Computed values

1. 2H-SnS2, -1% axial strain in the [11-20] direction: PBE+D3(BJ) (remark: without LO-TO splitting) top optical phonon 334 cm⁻¹ [expt.: unstrained SnS2 (P-3m1): highest zone-centre phonon 339 cm⁻¹ (single crystal, room-temperature far-infrared reflectivity)]
2. Na4V5O12 (space group P-3): r2SCAN meta-GGA net moment 0.24 μB per atom